Calculated properties

As measured, Rh3LaB (Pm-3m) has a volume of 15.42 Å³/atom (diffraction). Within WC, perovskite-type Rh3LaB is found to have a mean atomic volume of 15.2 Å3/atom. Sn3SrBa2O9 in Cmmm, no. 65 was studied in SevenNet-0 (machine-learned potential), where its mean atomic volume equals 14.4 Å3/atom. K4InBrCl4 in Cm (+1.2% biaxial strain in the (001) plane) was studied in CHGNet 0.3.0 (machine-learned potential), where its mean atomic volume equals 34.1 Å3/atom. Within SevenNet-0 (machine-learned potential), Ga2SiGeO6 in P31m, no. 157 (at 6 GPa) is found to have a mean atomic volume of 12.0 Å3/atom.